First-principles data

At the r2SCAN level, CoNi3Cu6 (C2) shows a net magnetic moment μ of 0.3 μ_B/atom.

At the PBEsol level, an Ir-on-Nb substitution (IrNb) in NbLa3O7 (Cmcm, No. 63) (1-in-4 replacement) shows a total spin magnetic moment of the cell of 2 μ_B and a largest on-site spin moment of 0.883 μ_B.

According to HSE06, a neutral Zn-on-Ag antisite (next to 9 Ag and 3 Au) in Au3Ag7Zn (P3) (33-atom cell, from the pure elements) (remark: doubtful: it includes the strain energy of another functional's geometry) has a defect formation enthalpy ΔH_f of -0.3 eV.

At the TM level, a neutral Ni antisite on the Y site (NiY) in ZnCuNiY (R3m, No. 160) (supercell of 32 atoms) shows a DOS within ~0.4 eV of E_F of 0.605 states/eV per atom.

At the HSE06 level, Se substituting for As (8-fold site) in Nb4Rh5As5 (I-4) (1 in 15) (remark: doubtful: it includes the strain energy of another functional's geometry) shows a substitution energy of 0.8 eV.

At the r2SCAN level, an Al-on-Se substitution (AlSe) (3-fold site) in Bi2Se3O10 (C2/c, No. 15) (1-in-6 replacement) (remark: doubtful: it includes the strain energy of another functional's geometry) shows a substitution energy of -3.1 eV.

According to SevenNet-l3i5 (machine-learned potential), Co2RhMo (P3m1, No. 156) has a Hill shear modulus of 64.18 GPa, an E_Hill of 177.5 GPa, a C11 of 392.1 GPa, a C12 of 267.7 GPa, a C13 of 143.7 GPa and a C33 of 395.3 GPa.

At the HISS level, the vanadium sesquioxide (001) surface (C2/m, No. 12) (t_film = 12.9 Å) (remark: doubtful: it includes the strain energy of another functional's geometry) shows a surface energy γ of -4.2 J m⁻².

According to HSE03, the (110) surface of Co2Pt2NiAl (P4mm) (3.8 Å film) has a net magnetic moment μ of 0.9 μ_B/atom.

At the HSE06 level, Co5Fe (P4/mmm, No. 123) shows a DOS within ~0.2 eV of E_F of 0.459 states/eV per atom, a spin polarization near E_F of -60.29 % and a largest on-site spin moment of 3.144 μ_B.

At the mTASK level, Au substituting for Cu in KH3Cu2S2O10 (C2/m) (1 in 4) (remark: doubtful: a missing or small moment may come from starting with too little spin, or none) shows a total spin magnetic moment of the cell of 2 μ_B.

At the r2SCAN level, a Nb-on-Mo substitution (NbMo) (site 2 of 2) in MoBa3O6 (R-3, No. 148) (1-in-4 replacement) shows a lattice parameter a of 10.35 Å, a lattice parameter c of 12.00 Å, a mean distance between the dopant and its 6 nearest neighbours of 2.017 Å and a change in average atomic volume of 0.872 %.

At the HSE06 level, the AlPdTi (10-10) surface (P6_3/mmc, No. 194) (t_film = 15.4 Å) shows an E_vac − E_F of 4.9 eV.

At the HSE06 level, Pt2SnGeSe2 (P21) shows a calculated band gap E_g of 0.6 eV.

At the PET-OMat-S (machine-learned potential) level, a Sb-on-Se substitution (SbSe) (next to 3 Zr) in ZrHf2Se2Te4 (P3m1, No. 156) (1-in-8 replacement) (remark: doubtful: it includes the strain energy of another functional's geometry) shows a substitution energy of 2.1 eV.

At the r2SCAN level, a neutral Bi antisite on the Li site (BiLi) in Bi2RuLiO6 (P2_1/c, No. 14) (vs. pure elements, 40 atoms/cell) (remark: not the ground state) shows a defect formation enthalpy ΔH_f of 3.1 eV.

According to PBEsol, a Cd-on-Ga substitution (Cd_Ga) (site 2 of 2) in Ga3Fe4V (I4/mmm, No. 139) (1-in-15 replacement) has a DOS within ~0.4 eV of E_F of 0.939 states/eV per atom, a spin polarization near E_F of -36.82 %, a total spin magnetic moment of the cell of 6.551 μ_B and a largest on-site spin moment of 0.632 μ_B.

At the AM05 level, a neutral W vacancy in HfWRuC (P-6m2) (32-atom cell) shows a DOS within ~0.4 eV of E_F of 0.587 states/eV per atom.

At the PBEsol level, the AuZr (101) surface (P4/nmm, No. 129) (t_film = 12.2 Å) shows a surface energy γ of 2.1 J m⁻².

According to r2SCAN, a neutral N monovacancy (VN) (site 6 of 8) in RuMo4Ti3N8 (Cm, No. 8) (supercell of 32 atoms) has an average outward movement of the atoms coordinating the defect site of -0.024 Å and a maximum host-atom displacement of 0.071 Å.

At the HSE06 level, MgAg5Bi2Se8 (I-4m2) (far pair) shows a DOS within ~0.4 eV of E_F of 0.332 states/eV per atom.

At the HLE16 level, CaMgF4 (P4/mmm) shows a hole eff. mass (directional harmonic avg.) of 2.420 m_e.

At the LDA level, A15 Nb3Si shows a DOS within ~0.4 eV of E_F of 1.103 states/eV per atom.

According to HSEsol, the ordered Mg0.5Hg0.25Zn0.25Se (100) surface (I-42m, No. 121) (t_film = 11.9 Å) has an E_vac − E_VBM of 6.1 eV.

At the r2SCAN level, a neutral O monovacancy (VO) (4-fold site) in calcium ferrate(IV) (Pnma, No. 62) (supercell of 40 atoms) (remark: doubtful: the cells may differ in a second way, such as a distortion that only some of them made, so their differences needn't come from the stated change) shows a DOS within ~0.4 eV of E_F of 0.196 states/eV per atom and a spin polarization near E_F of -29.23 %.

At the PBEsol+DMFT level, a Sn-on-Al substitution (SnAl) in AlPtNb6 (Pm-3, No. 200) (1-in-4 replacement) shows a largest lasting magnetic moment of any d shell in the paramagnetic regime of 0.191 μ_B and a maximum instantaneous local moment of a d shell of 1.749 μ_B.

At the LDA level, Ni7Mo (Fm-3m, No. 225) shows a DOS within ~0.4 eV of E_F of 1.484 states/eV per atom and a largest on-site spin moment of 0.000 μ_B.

At the TM level, a neutral Au vacancy in Mg4Pt2PdAu (R-3m) (32-atom cell, from the pure elements) (remark: doubtful: it includes the strain energy of another functional's geometry) shows a defect formation enthalpy ΔH_f of 1.1 eV.

At the LDA level, bcc Fe (Im-3m) shows a volume per atom of 10 Å3/atom. When Fe (Im-3m) is measured, the volume is 11.78 Å³/atom (298 K, diffraction).

At the PBEsol level, a neutral Zn monovacancy (VZn) in ZnIrLa (Pnma, No. 62) (supercell of 24 atoms) shows a DOS within ~0.4 eV of E_F of 0.487 states/eV per atom.

At the MACE-MPA-0 (machine-learned potential) level, a neutral Ni monovacancy (VNi) in NiYB4 (I4/mmm, No. 139) (vs. pure elements, 24 atoms/cell) shows a defect formation enthalpy ΔH_f of 2.2 eV.

At the r2SCAN+rVV10 level, a neutral Co antisite on the Hf site (CoHf) in Co4FeHf (F-43m, No. 216) (supercell of 24 atoms) shows a DOS within ~0.4 eV of E_F of 0.900 states/eV per atom, a spin polarization near E_F of -60.22 %, a total spin magnetic moment of the cell of 38.66 μ_B and a largest on-site spin moment of 3.154 μ_B.